B2PAs in I-42d, #122 by r²SCAN -> Debye temperature from elastic wave velocities 853.0 K
Cs4ZnCdSb2H2 in Pm, #6, +1% [001] uniaxial strain, lateral dimensions fixed by PBEsol0 -> theoretical lowest direct band-gap energy E_dir 2.518 eV
In2Al4As5Bi in P3m1, #156 by SOGGA (remark: without LO-TO splitting) -> ω_max(Γ) 359 1/cm
Ta2WMo6 in C2/m, #12 by HISS -> theoretical Eg 0.0 eV
In4Al2N3As3 in P3m1, #156 by rSCAN -> electronic density of states near the Fermi level (within about 0.4 eV) 0.109 states/eV per atom
BaCa2Sn4 in Immm, #71 by r²SCAN (remark: without LO-TO splitting) -> ω_max(Γ) 177 1/cm
TiCu3Al2 in P6_3/mmc, #194 by AM05 -> theoretical Eg 0.0 eV
ScB3N4 in Cm, #8 by HSE -> theoretical lowest direct band-gap energy E_dir 1.405 eV, direction-averaged hole mass mh (harmonic mean) 0.869 m_e
Al2SeS in R3m, #160 by PBEsol+D3 -> bulk modulus K 37 GPa
TiMoCN in R3m, #160, under an applied pressure of 9 GPa by GGA-PBEsol -> theoretical Eg 0.0 eV
MgPtGa in P-6m2, #187 by RPA@r2SCAN -> relative total energy (I4mm phase taken as zero) -25.93 meV per atom
Pb5SnZnSe7 in R3m, #160, under an applied pressure of 3 GPa by GFN1-xTB (tight binding) -> atomic volume 24 Å^3/atom
Sc2Si4O11 in P-1, #2 by G0W0+BSE -> EB of the lowest-lying direct exciton 1.726 eV, lowest optically allowed excitonic transition energy 6.333 eV, real part of the complex refractive index at 589 nm with excitonic effects 1.620
ZrCd3 in Pm-3m, #221 by GGA-PBEsol -> atomic volume 21 Å^3/atom; vs expt.: ZrCd3 (P4/mmm): volume 20.99 Å³/atom (diffraction)
Y4SeTe5 in C2/m, -1.2% biaxial strain in the (010) plane by GGA-PBEsol -> atomic volume 32 Å^3/atom
RhCo7 in P-6m2, #187, biaxial ε∥ = +2.4%, (11-20) plane by HSE -> electronic density of states near the Fermi level (within about 0.2 eV) 0.318 states/eV per atom, near-EF spin polarization -38.93 %, maximum atom-resolved spin moment 2.144 μ_B
Hf3PtSe8 in P1, #1, ordered Cm structure by rev-vdW-DF2 -> crystallographic density Dx 7.782 g/cm3, average distance from each atom to its closest neighbor 2.622 angstrom
B3 magnesium selenide by r²SCAN -> theoretical Eg 3.3 eV; vs expt.: band gap 4.0 eV (zincblende)
C18H12N4 in P-1, #2 by rVV10 -> atomic volume 11 Å^3/atom; vs expt.: volume 11.19 Å³/atom (295 K, diffraction)
Zr4O2SbS in P-6m2 by WC (remark: doubtful: it includes the strain energy of another functional's geometry) -> formation energy from the elements -1.8 eV per atom
ZnHfF6 in P-31c by r²SCAN -> theoretical Eg 6.9 eV
wolframite-type gallium orthotantalate in P2/c, #13, biaxial ε∥ = +2%, (010) plane by GGA-PBEsol -> atomic volume 11 Å^3/atom
In2Se (diindium selenide) in P-3m1, #164 by GGA-PBEsol -> formation energy from the elements -0.3 eV per atom
InSiTe3, isolated sheet, biaxial in-plane strain ε = -1.5% by LDA -> elastic strain energy 4.932 meV per atom, mean in-plane 2D stress (positive = tensile) -1.181 N/m
Cd3Zn3Se5Te in P3m1 by PET-MAD-S 1.6 (machine-learned potential) -> bulk modulus K 51 GPa
CoCu in Pm-3m by LDA -> electronic density of states near the Fermi level (within about 0.2 eV) 0.802 states/eV per atom, average Fermi velocity 3.299 10⁵ m/s, near-EF spin polarization -74.29 %, maximum atom-resolved spin moment 1.340 μ_B
Cd2AlIn3S8 in R-3m, #166 by GGA-PBEsol -> bulk modulus K 75 GPa
SrLa2SnO6 in R3, #146, R3 ordering, 67% unlike pairs by GGA-PBEsol (remark: doubtful: a label or description may not fit the structure that was computed) -> relative energy taking the R3 atomic ordering with 71% unlike-species pairs as zero -8.035 meV per atom
zinc aluminate spinel, under +1.5% shear between [001] and [110] by HSE -> CBM effective mass 0.37 m_e
ZnTaNi2 in P4/mmm, #123, constrained to the MgTaNi2 lattice by MS2 -> theoretical Eg 0.0 eV
LaIrH6 in R-3m, #166 by r²SCAN -> CBM effective mass 0.70 m_e
Rh4CoPtAl6 in P4/mmm by r²SCAN -> magnetization M 0.0 Bohr magnetons per atom